KAu(SO₄)₂ (C2/c) / r²SCAN / abs(CQ) for Au: 69.7 MHz / maximum gold nuclear quadrupole resonance (NQR) frequency: 35.5 MHz
BaZnSbF (P4/nmm) / GW (G₀W₀@HSE06) / calculated E_gap: 0.53 eV
TaSe₃ (P2₁/m), free carriers (electrons) / r2SCAN + spin-orbit coupling (remark: The undoped crystal's own electrons and holes change the coefficient by 10 μV/K or more up to 10²⁰ per cm³ at 300 K, up to 10²⁰ at 600 K and up to 10²¹ at 900 K, and the second set's often at heavier doping and lower temperature too. Those values, of which some even have their sign reversed, hang on the overlap, and on giving electrons and holes the same relaxation time. r2SCAN can close a real gap. HSE06 gives these bands no gap) / thermopower S with 1e+18 carriers/cm³ at 900 K: 17 μV/K / thermopower S with 1e+19 carriers/cm³ at 900 K: 16 μV/K / thermopower S with 1e+20 carriers/cm³ at 900 K: 9 μV/K
YFeNiGe₂ (I-4m2) / r2SCAN + spin-orbit coupling / local orbital moment on Fe for spin quantisation along the c axis: 0.052 μB / orbital magnetic moment of iron with spins along [1 −1 0]: 0.065 μB
Mg4TiN4 (P-1), interstitial Ti, in the growth that favours it most / r2SCAN with HSE06 band edges (remark: further charges may be stable) / defect formation energy at the valence band maximum (q = +4): -3.05 eV / defect formation energy at the valence band maximum (q = +3): -1.86 eV / defect formation energy at the valence band maximum (q = +2): 0.02 eV
Rh7Al (Fm-3m) / r²SCAN / lowest plasmon excitation energy: 22.14 eV
VAgAu₂ (P4/mmm), 197Au Mössbauer parameters / r²SCAN / quadrupole splitting ΔEQ of Au: -0.22 mm/s / zz component of the Au electric-field-gradient tensor in its principal axis system: -2.12 ×10²¹ V/m² / asymmetry parameter η of the Au EFG tensor: 0.00
Sc₂FeZn (P4/mmm) / r²SCAN / mean spins by Hirshfeld partitioning (Fe): 2.24 μB
Pd₁₄PtAl (Amm2) / r2SCAN + spin-orbit coupling / MCA constant: 0.17 MJ/m³ / magnetocrystalline anisotropy energy: 0.017 meV per magnetic atom / magnetocrystalline anisotropy field μ₀H_A: 2.0 T / hardness parameter κ: 2.19 / theoretical limit of the magnetic energy product (BH)_max: 9 kJ/m³
monolayer GeSe contacted by Cu (110) / r2SCAN+rVV10 (remark: the sheet didn't stay whole) / vacuum level with the sheet relative to that without it: -0.155 eV
Ca₆Sb₂AsP (P2₁/c), Sb vacancy / DD-RSH-CAM / (3+/2+) defect level above the top of the valence band: 0.54 eV / (3+/2+) defect level below the bottom of the conduction band: 1.34 eV / (2+/1+) defect level above the top of the valence band: 0.91 eV / (2+/1+) defect level below the bottom of the conduction band: 0.97 eV / (1+/0) defect level above the top of the valence band: 1.72 eV / (1+/0) defect level below the bottom of the conduction band: 0.17 eV
CsCrP₂S₇ (C2), at T = 300 K / r²SCAN / cubic-to-harmonic force ratio in percent at classical thermal displacements: 17 / four-phonon percentage of the total scattering rate of heat-carrying phonons: 24 / percentage of lattice thermal conductivity from wave-like tunnelling: 16
Cr₂Co₉Ni (P4/mmm) / r2SCAN + spin-orbit coupling / MCA constant: -0.23 MJ/m³ / magnetocrystalline anisotropy energy: -0.016 meV per magnetic atom
YCu7O12 (Im-3), at 300 K / r²SCAN / frequency below which phonons contribute 50% of κL: 66 cm^-1 / frequency below which phonons contribute 90% of κL: 208 cm^-1
CeHf₇O₁₆ (P1) / GW (G₀W₀@r2SCAN) / calculated E_gap: 3.92 eV
HgCdO2 (R-3m), F on O's site, in equilibrium with the phases into which the crystal would decompose / r2SCAN with HSE06 band edges (remark: further charges may be stable) / defect formation energy at the valence band maximum (q = +1): -0.49 eV
Ba₂Ir₂Al₃ (C2/m), 193Ir Mössbauer parameters / r²SCAN / quadrupole splitting ΔEQ of Ir: -5.43 mm/s / zz component of the Ir electric-field-gradient tensor in its principal axis system: -30.8 ×10²¹ V/m² / asymmetry parameter η of the Ir EFG tensor: 0.96
FeRuTe4 (P2/m) / HSE06 + spin-orbit coupling / S_undoped(600 K): 260 μV/K / S_undoped(900 K): 182 μV/K
SrPd₂Pt₃ (P6/mmm) / r²SCAN / zz component of the Pd electric-field-gradient tensor in its principal axis system: -3.34 ×10²¹ V/m²
FeB-type LaSi (Pnma) / r²SCAN / hull distance: 0.0 meV atom⁻¹ / cohesive energy: 5.10 eV atom⁻¹ / DOS(EF): 0.70 per eV per atom / unenhanced Sommerfeld coefficient γ: 3.28 mJ/(mol K²) / crystal density: 5.35 g/cc [observed: Sommerfeld coefficient 5.34 mJ/(mol K²) (from the low-temperature heat capacity, on a polycrystal), density 5.43 g/cm³ (X-ray)]
6H SiC(0001)B on F-43m GaN(111)A / r2SCAN+rVV10 with HSE06 band edges / valence-band offset (SiC minus GaN): 0.86 eV / conduction-band offset (SiC minus GaN): 0.77 eV
Co₂IrO₆ (P4₂/mnm) / r2SCAN+U / abs(CQ) for Ir: 795 MHz / maximum iridium nuclear quadrupole resonance (NQR) frequency: 405 MHz
Au₂GeSb (Pmmn), 197Au Mössbauer parameters / r²SCAN / quadrupole splitting ΔEQ of Au: -0.87 mm/s / zz component of the Au electric-field-gradient tensor in its principal axis system: -7.89 ×10²¹ V/m² / asymmetry parameter η of the Au EFG tensor: 0.49
Ni5PtAl6 (Cmmm) / r²SCAN / zz component of the Pt electric-field-gradient tensor in its principal axis system: 1.68 ×10²¹ V/m² / asymmetry parameter η of the Pt EFG tensor: 0.36
Ga₂TeSe₂ (Cc) / r2SCAN+rVV10 and r2SCAN / polaron-renormalized electron effective mass: 0.32 m₀ / polaron-renormalized hole effective mass: 0.87 m₀
monolayer WS₂/amorphous Ca₀.₉Hf₀.₁O₁.₁ interface / r²SCAN (remark: a learned potential made the glass; this method failed its lab check) / dielectric layer mass density: 3.602 g/cc / ion-clamped dielectric constant of the insulator: 3.366
CsCuZrSe₃ (Cmcm), p-type carriers / r2SCAN + spin-orbit coupling (remark: The undoped crystal's own electrons and holes change the coefficient by 10 μV/K or more up to 10¹⁹ per cm³ at 600 K and up to 10¹⁹ at 900 K, and the second set's often at heavier doping and lower temperature too. Those values hang on the gap, and on giving electrons and holes the same relaxation time. r2SCAN usually makes a gap too narrow. HSE06 gives these bands a gap of 0.95 eV) / thermopower S with 1e+18 carriers/cm³ at 900 K: 27 μV/K
Cs₈As₂Se (Immm) / r2SCAN+rVV10 shifted to the HSE06 gap / absorption coefficient at 589 nm from direct transitions: 21 per μm
Y₃AlS (Pnma) / r2SCAN+rVV10 / hull distance: 17 meV atom⁻¹ / DOS(EF): 0.49 per eV per atom / unenhanced Sommerfeld coefficient γ: 5.80 mJ/(mol K²)
PdCuAu₁₄ (P4/mmm) / r²SCAN / zz component of the Pd electric-field-gradient tensor in its principal axis system: 0.00 ×10²¹ V/m²
Mg₂ZnSeS₂ (Cmc2₁) / r²SCAN / refractive index for light polarized along the b axis: 2.101 / refractive index for light polarized along the c axis: 2.132
KNa₂BO₃ (Pmmn), at T = 300 K / r²SCAN / thermal diffusivity due to phonons: 1.1 mm²/s / anharmonic phonon linewidth as a percentage of phonon frequency (weighted by heat capacity): 3.8